Computed values

Q: What does GGA-PBEsol give for β-BeO (sheared by +1.5% between the [100] and [001] axes)?
A: The isotropic shear modulus μ (Hill approximation) is 128.0 GPa, the Young's modulus (Voigt–Reuss–Hill average) is 318.2 GPa, the strain energy Es is 0.649 meV atom⁻¹, the shear stress τ is 1.935 GPa and the Poisson's ratio (Voigt–Reuss–Hill average) is 0.243.
In the lab, unstrained BeO (P63mc) shows a Poisson's ratio of 0.201 (isotropic average of measured elastic constants). In the lab, unstrained BeO (bromellite, P63mc) shows a shear modulus of 161.8 GPa (ultrasonic). In the lab, unstrained BeO (wurtzite, P63mc) shows a Young's modulus of 310 GPa (ceramic, 298 K).

Q: What does HSE06@PBE give for CdCl2 (R-3m, no. 166)?
A: The calculated Eg is 4.7 eV.
In experiments on it, the band gap is 6.4 eV (single crystal, near-normal-incidence reflectance).

Q: What does AM05 give for purple plague (Al2Au) (Fm-3m, no. 225)?
A: The calculated Eg is 0.0 eV.
In experiments on it, the band gap is 0 eV (a metal, no gap).

Task: estimate the PET-OMAD-S (machine-learned potential) result for Ir3Ag (P4/mmm).
Answer: isotropic shear modulus μ (Hill approximation) 129.6 GPa, Young's modulus (Voigt–Reuss–Hill average) 332.8 GPa, single-crystal elastic constant C11 522.6 GPa, single-crystal elastic constant C12 126.8 GPa, single-crystal elastic constant C13 175.0 GPa and single-crystal elastic constant C33 340.7 GPa